Computed values

formula  space group  system  functional  calculated band-gap energy [eV]  lab value
MgBaO2  P3_121  -  HISS  5.4  -
ordered Mg0.75Zn0.25O  R-3m  -  TASK  5.3  -
ScGaAlN3  P3m1  -0.75% biaxial strain in the (0001) plane  PBEsol  1.3  -
Zn3S2Te  P3m1  -  r2SCAN  0.8  -
InAgC4P2N2  Cmm2  -  DD-PBE0  6.0  -
Zr2AlC  R-3m  -  LAK  0.0  -
scandium bromide (ScBr3)  R-3  -  r2SCAN+D3(BJ)  3.3  optical gap = 3.5 eV (p to d band edge, approximate, optical absorption)
Pt2Mo  Immm  uniaxial strain ε = -3% along [010]  PBEsol+DMFT  0.0  -
Al4Ir5RuMo2  I4/mmm  uniaxial [100] strain of +1.6%, laterally clamped  HSE06  0.0  -
boron monoselenide (BSe)  R-3m  at 1.5 GPa  HSE06+D3(BJ)  2.3  -
TiHf2Se6  P-3m1  using the Hf2TiS6 cell parameters  r2SCAN+D3(BJ)  0.0  -
CuScGe  P-62m  -  HISS  0.0  -
Al5PAs3Sb  Imm2  -  HSE06  1.8  -
LaY3Pd4O10  Pm  -  optB88-vdW  1.2  -
rock-salt MgSe  Fm-3m  -2.25% uniaxial strain along [111]  HSE06  2.5  unstrained MgSe (zincblende, F-43m): band gap = 4.0 eV
HfZrSnS6  Cm  +2% biaxial strain in the (001) plane, other dimensions held  vdW-DF3-opt1  0.5  -
ordered Mg0.25Cd0.75Se0.25Te0.75  P3m1  uniaxial strain ε = -0.75% along [11-20]  HSE06  1.4  -
Na2BaP2  I4/mmm  -  MN15  1.9  -
Mg3ZnGe2O8  R-3m  on the lattice of Mg3ZnSi2O8  v2-sregTM  3.1  -
monoclinic HfO2  P21/c  -  HSE06  5.6  band gap = 5.8 eV (monoclinic)
Zr4AsC2S  P-6m2  using the Zr4AsN2S cell parameters  AM05  0.0  -
half-Heusler IrTaGe  -  -  HSE06  1.6  band gap = 1.64 eV (cubic half-Heusler (LiAlSi-type), ceramic, 300 K, UV-vis diffuse reflectance)
bromellite (beryllium oxide)  -  uniaxial strain ε = +3.6% along [1-100]  HSE06  9.2  unstrained BeO (wurtzite, P63mc): band gap = 10.6 eV
ZnPb3STe2Se  Pm  uniaxial [001] strain of +2.4%, laterally clamped  r2SCAN  1.1  -